compound & symmetry & system & lab value & functional & result \\
\hline
La-Hf-Ir compound LaHfIr$_{2}$ & P4/mmm & - & - & vdW-DF-cx & density of states within about 0.2 eV of the Fermi level 0.813 states/eV per atom; mean Fermi velocity 3.414 10⁵ m/s \\
face-centered cubic gold & - & biaxially strained by +1.5% in the (111) plane & unstrained Au (Fm-3m): plasma energy 9.1 eV (Drude model parameter), plasma energy 8.6 eV (Drude model), plasma energy 9.03 eV (Drude fit by eye to infrared optical constants) & DFT-LDA & density of states within about 0.2 eV of the Fermi level 0.282 states/eV per atom; mean Fermi velocity 13.46 10⁵ m/s; Drude plasma energy (mean over directions) 8.969 eV; Drude plasma energy (in the basal plane) 8.939 eV; Drude plasma energy (along c) 9.029 eV; resistivity times mean free path, ρλ (mean over directions) 8.337 10⁻¹⁶ Ω m² \\
CaIrNiSi2 & I-4m2 & - & - & DFT-LDA & density of states within about 0.2 eV of the Fermi level 0.536 states/eV per atom \\
Mg-Hf-Zr-Au compound Mg$_{2}$HfZrAu$_{4}$ & P4/mmm & cell parameters taken from Mg$_{2}$HfZrRh$_{4}$ & - & SCAN+rVV10 & density of states within about 0.2 eV of the Fermi level 0.405 states/eV per atom \\
Sr-Ca-Au-Ga compound SrCaAu$_{2}$Ga$_{2}$ & P$\bar{3}$m1 & -1.5% uniaxial strain parallel to [1$\bar{1}$00] & - & LAK & density of states within about 0.2 eV of the Fermi level 0.493 states/eV per atom \\
CHfMo$_{3}$N$_{3}$ & Amm2 & - & - & r²SCAN & density of states within about 0.2 eV of the Fermi level 0.420 states/eV per atom \\
zirconium nickel silicide (ZrNi$_{2}$Si$_{2}$) & I4/mmm & - & - & LDA (VWN) & density of states within about 0.2 eV of the Fermi level 0.585 states/eV per atom \\
Sr-Ag-Zn-In compound SrAgZn$_{2}$In & Imm2 & - & - & DFT-LDA & density of states within about 0.2 eV of the Fermi level 0.529 states/eV per atom \\
titanium palladium germanide (TiPdGe) & P$\bar{6}$2m & biaxially strained by +2.4% in the (0001) plane & - & r2SCAN-L & density of states within about 0.2 eV of the Fermi level 0.404 states/eV per atom; energy relative to the unstrained cell 9.962 meV/atom; mean in-plane stress, positive in tension 3.592 GPa \\
BaCaN4 & C2 & -2% biaxial strain in the (001) plane & - & WC & density of states within about 0.2 eV of the Fermi level 0.461 states/eV per atom \\
LaZrPd2Sb2 & P-3m1 & - & - & r²SCAN & density of states within about 0.2 eV of the Fermi level 0.518 states/eV per atom \\
Sr2Ir2InSi & P4mm & - & - & GGA-PBEsol & density of states within about 0.2 eV of the Fermi level 0.488 states/eV per atom; shear modulus (Hill average) 37.54 GPa; Young's modulus (Hill average) 91.37 GPa; elastic constant C11 149.4 GPa; elastic constant C12 45.96 GPa; elastic constant C13 26.65 GPa \\